{"formula": "Ni-Cu-Al compound NiCuAl4", "sg": "P-3m1", "xc": "DFT (PBEsol)", "DOS near EF (about ±0.4 eV) [states/eV per atom]": 0.394}
{"formula": "half-Heusler BiPtCe", "xc": "PET-OMat-S (machine-learned potential)", "enthalpy of formation [eV per atom]": -0.92}
{"formula": "MnSc2TeO8", "sg": "Cmmm", "case": "neutral Sc monovacancy, 24-atom cell", "xc": "DD-PBE0", "calculated energy gap between occupied and unoccupied states [eV]": 0.956, "total spin magnetic moment of the cell [Bohr magnetons]": 3, "largest single-site spin moment (m_max) [Bohr magnetons]": 2.416}
{"formula": "zirconium rhodium germanide ZrRh6Ge4", "sg": "P-6m2", "case": "neutral C at an interstitial site, 33-atom cell", "xc": "DFT (PBEsol)", "DOS near EF (about ±0.4 eV) [states/eV per atom]": 0.447}
{"formula": "Ti-Co-Ni-Zn compound TiCoNiZn", "sg": "I-4m2", "xc": "DFT (PBEsol)", "DOS near EF (about ±0.4 eV) [states/eV per atom]": 0.584}
{"formula": "Ti5Ge3O", "sg": "P63/mcm", "xc": "hybrid DFT (HSE06)", "DOS near EF (about ±0.4 eV) [states/eV per atom]": 0.373}
{"formula": "calcium orthovanadate", "sg": "C2/m", "case": "W dopant on a vanadium site, 1 in 8", "lab value": "undoped Ca3V2O8 (R3c): band gap 3.55 eV (powder, UV-vis diffuse reflectance)", "xc": "DFT (PBEsol)", "remark": "doubtful: the cell isn't fully relaxed", "calculated maximum bandgap in the neighbourhood of the Fermi energy [eV]": 3.374, "calculated energy gap between occupied and unoccupied states [eV]": 0.000}
{"formula": "yttrium scandium indium nitride YSc6InN8", "sg": "R3m", "case": "neutral Sc monovacancy (site 5 of 6), 48-atom cell, from the pure elements", "xc": "r2SCAN+D3(BJ)-ATM", "remark": "doubtful: it includes the strain energy of another functional's geometry", "formation energy E_f [eV]": 10.29}
{"formula": "MgLa2GeO6", "sg": "R-3", "case": "Ba substituting for La, 1 in 6", "xc": "DFT (r2SCAN)", "lattice parameter along the a axis [Å]": 5.542, "lattice constant c [Å]": 13.43, "average bond length at the dopant site (3 nearest neighbors) [Å]": 2.651, "relative change in volume per atom [%]": 1.493}
{"formula": "cesium yttrium cadmium bromide CsYCdBr6", "sg": "P312", "case": "(11-20) surface plane, 10.7 Å film", "xc": "SOGGA", "remark": "doubtful: it includes the strain energy of another functional's geometry", "surface energy [J/m2]": 0.17}
{"formula": "niobium boride Nb2B3", "sg": "C2/c", "case": "Ta dopant on a Nb site (12-fold site), 1 in 20", "xc": "PBEsol+DMFT", "largest long-lived d-shell local moment in the paramagnetic state [Bohr magnetons]": 0.094, "max. instantaneous d moment [Bohr magnetons]": 1.684}
{"formula": "cesium magnesium bromide Cs2MgBr4", "sg": "I4/mmm", "xc": "PET-MAD-S 1.6 (machine-learned potential)", "remark": "without LO-TO splitting", "ω_max(Γ) [cm^-1]": 220}
{"formula": "Sr4As3PF4", "sg": "Cm", "xc": "DFT (PBEsol)", "remark": "doubtful: it relaxed to a cell whose proportions differ from the given one's by over 8%", "V/N [Å³ per atom]": 19.8}
{"formula": "TlOsOCl4", "sg": "C2/m", "xc": "DFT (r2SCAN)", "remark": "doubtful: it includes the strain energy of another functional's geometry", "enthalpy of formation [eV per atom]": -0.93}
{"formula": "cadmium diarsenide", "sg": "P21/c", "case": "(001) surface plane, 4.1 Å film", "lab value": "bulk CdAs2 (tetragonal, I4122): band gap 1.0 eV", "xc": "HSEsol", "calculated Eg [eV]": 1.05}
{"formula": "Ag-Al compound Ag5Al", "sg": "Cmmm", "case": "(010) surface plane, 6.0 Å film", "xc": "HISS", "calculated Eg [eV]": 0.00}
{"formula": "Mn-Pd-Al compound MnPd4Al5", "sg": "P4/mmm", "case": "(101) surface plane, 11.8 Å film", "xc": "hybrid DFT (HSE06)", "magnetic moment [Bohr magnetons per atom]": 0.35}
{"formula": "triclinic CaGe2O5", "case": "As dopant on a Ge site (site 3 of 3), 1 in 8", "xc": "hybrid DFT (HSE06)", "calculated maximum bandgap in the neighbourhood of the Fermi energy [eV]": 2.157, "calculated energy gap between occupied and unoccupied states [eV]": 1.294, "total spin magnetic moment of the cell [Bohr magnetons]": 1, "largest single-site spin moment (m_max) [Bohr magnetons]": 0.263}
{"formula": "niobium telluride Nb2Te", "sg": "C2/m", "xc": "hybrid DFT (HSE06)", "calculated Eg [eV]": 0.00}
{"formula": "Hf-Zr-Mo-Rh compound HfZrMoRh", "sg": "F-43m", "case": "neutral Rh-on-Zr antisite defect, 32-atom cell, from the pure elements", "xc": "DFT (PBEsol)", "formation energy E_f [eV]": 0.95}
{"formula": "Nb5Mo7Pt2Al2", "sg": "Pm", "case": "neutral Mo-on-Al antisite (next to 7 Mo and 5 Nb), 32-atom cell", "xc": "DFT (PBEsol)", "DOS near EF (about ±0.4 eV) [states/eV per atom]": 0.871}
{"formula": "WMoTa2Si2C6", "sg": "Cm", "xc": "DFT (PBEsol)", "calculated Eg [eV]": 0.00}
{"formula": "Ti-Ni-Cu compound Ti2Ni3Cu3", "sg": "R32", "case": "neutral Ni-on-Cu antisite defect, 32-atom cell, from the pure elements", "xc": "MACE-MPA-0 (machine-learned potential)", "formation energy E_f [eV]": -0.38}
{"formula": "ZrTi4NbN6", "sg": "P3m1", "case": "neutral Nb vacancy, 48-atom cell", "xc": "DFT (PBEsol)", "DOS near EF (about ±0.4 eV) [states/eV per atom]": 0.386}
{"formula": "face-centered cubic gold", "case": "substitutional Y, 1 in 27", "xc": "r2SCAN+rVV10", "remark": "doubtful", "substitutional energy [eV]": -2.41}
{"formula": "Sc2C", "sg": "P-3m1", "case": "Re substituting for Sc, 1 in 18", "xc": "DFT (PBEsol)", "DOS near EF (about ±0.4 eV) [states/eV per atom]": 0.854}
{"formula": "SnZr4Se5Te5", "sg": "P3m1", "case": "Sb dopant on a Te site (site 5 of 5), 1 in 15", "xc": "HSE06+D3(BJ)", "substitutional energy [eV]": 1.75}
{"formula": "Rh2TbB2C", "sg": "I4/mmm", "case": "(100) surface plane, 3.8 Å film", "xc": "PBEsol+DMFT", "largest long-lived d-shell local moment in the paramagnetic state [Bohr magnetons]": 0.046, "max. instantaneous d moment [Bohr magnetons]": 1.192, "quasiparticle mass renormalization": 1.061}
{"formula": "Ta-Ru-In compound TaRu2In", "sg": "P4/mmm", "case": "Cd dopant on an In site, 1 in 8", "xc": "hybrid DFT (HSE06)", "remark": "doubtful: it includes the strain energy of another functional's geometry", "substitutional energy [eV]": 0.14}
{"formula": "In-Sn compound In5Sn", "sg": "R32", "case": "(10-10) surface plane, 8.2 Å film", "xc": "hybrid DFT (HSE06)", "remark": "doubtful: it includes the strain energy of another functional's geometry", "surface energy [J/m2]": 0.36}
{"formula": "Ti-Ru-Ir-Sn compound TiRuIrSn", "sg": "Imm2", "xc": "MACE-MPA-0 (machine-learned potential)", "elastic stiffness c44 [GPa]": 92.07, "Poisson's ratio νH in the Hill approximation": 0.318, "aggregate compressional wave velocity VP [km/s]": 5.425, "transverse wave speed cT in a polycrystalline solid [km/s]": 2.804, "Debye temperature from elastic wave velocities [K]": 373.6}
{"formula": "sodium zirconium chloride", "sg": "R-3", "case": "2D slab, 4 layers", "xc": "HSE06+D3(BJ)", "valence band maximum below the vacuum level [eV]": 8.93}